compound	symmetry	system	lab value	theory	remark	result
Cr2 Mo1 O6	Aea2	-	-	PBE+U	-	lattice parameter a 5.392 angstrom; cell parameter along the b axis 15.57 angstrom; c-axis lattice parameter 5.421 angstrom
Sn1 Te1	P63/mmc	-	-	DFT (LDA)	doubtful: it includes the strain energy of another functional's geometry	ΔE (vs. Cmcm phase) 149.7 meV per atom
MgGeO3 ilmenite	-	P = 3 GPa	MgGeO3 (R-3) at ambient pressure: volume 9.67 Å³/atom (diffraction)	PET-OMat-S (machine-learned potential)	-	volume per atom 9.9 Å³/atom
Cu7 Ni1	Fm-3m	-	-	EAM (force field)	without LO-TO splitting	top zone-centre optical mode 287 1/cm
Cl1 O4 P1 Sn2	Ama2	(001) in-plane biaxial strain of -1.6%	-	DFT (PBEsol)	-	direction-averaged hole mass m_h (harmonic mean) 0.626 m_e; total energy per atom referenced to zero strain 2.830 meV per atom; mean biaxial stress (tension positive) -1.425 GPa
zinc blende CdTe	-	-	band gap 1.5 eV (bulk)	HSE06@PBE	-	calculated minimum direct energy gap 1.418 eV
Br6 Gd1 Y1	-	two-dimensional crystal, +1% in-plane biaxial strain	-	hybrid DFT (HSE06)	-	electron affinity χ 3.01 eV
Ga3AlO6	Cm	-0.8% biaxial strain in the (001) plane	-	DFT (PBEsol)	-	first-shell Ga bond distance (max.) 2.080 angstrom; strain perpendicular to the (001) plane 0.512 %
Zn3STe2	C222	-2.4% biaxial strain in the (001) plane	-	HSE06@PBE	-	calculated minimum direct energy gap 1.997 eV
Co1 Fe1 Ni2	Pmm2	(100) in-plane biaxial strain of +2.4%	-	MACE-MPA-0 (machine-learned potential)	-	total energy per atom referenced to zero strain 8.551 meV per atom; mean biaxial stress (tension positive) 4.789 GPa
TiTaSi2	Pmm2	-	-	DFT (PBEsol)	-	ΔE_f -0.46 eV/atom
Al2 Fe1 Rh1	Fm-3m	-	-	DFT (PBEsol)	-	ν_VRH 0.259; aggregate compressional wave velocity V_P 7.066 km/s; polycrystalline transverse sound velocity 4.031 km/s; elastic-constant Debye temperature T_D 575.5 K
Pd2 Si1	Fm-3m	-	Pd2 Si1 (P-62m): Debye temperature 337 K (calorimetric, low-temperature specific heat)	SevenNet-0 (machine-learned potential)	-	aggregate compressional wave velocity V_P 5.132 km/s; polycrystalline transverse sound velocity 2.270 km/s; elastic-constant Debye temperature T_D 304.1 K
Co2 Fe2 Ni7 Pt1	Pmm2	(001) biaxial strain, ε_∥ = +4.5%, ε_⊥ = 0	-	DFT (PBE)	-	DOS within ~0.4 eV of E_F 1.127 states/eV per atom; electron spin polarization in an energy window around E_F -62.86 %; maximum atom-resolved spin moment 2.918 μ_B; total energy per atom referenced to zero strain 53.41 meV per atom; mean biaxial stress (tension positive) 15.02 GPa
Pb2 S1 Se1	P21/m	-	-	DFT (PBE)	-	d_min(Pb–first shell) 2.995 angstrom; first-shell Pb bond distance (max.) 3.118 angstrom
Li2TaPO6	R3	-	-	DFT (PBE)	-	ρ 5.876 g/cm3; mean nearest-neighbour distance 1.804 angstrom; lattice parameter a 4.954 angstrom; c-axis lattice parameter 12.84 angstrom; average distance from the P site to its 6 nearest neighbors 1.723 angstrom